{"compound": "layered LiVO2", "space_group": "R-3m", "method": "r2SCAN", "volume [Å³/atom]": 8.8}
{"compound": "Cs2W3O9(TeO3)", "space_group": "P63", "method": "BEEF-vdW", "volume [Å³/atom]": 17.4, "measured": "volume 16.03 Å³/atom (296 K, diffraction)"}
{"compound": "3R-copper(I) gallium oxide", "method": "BLYP", "volume [Å³/atom]": 11.8, "measured": "volume 11.32 Å³/atom (diffraction)"}
{"compound": "MgB4", "space_group": "Pnma", "method": "PBEsol", "volume [Å³/atom]": 8.8, "measured": "volume 9.04 Å³/atom (diffraction)"}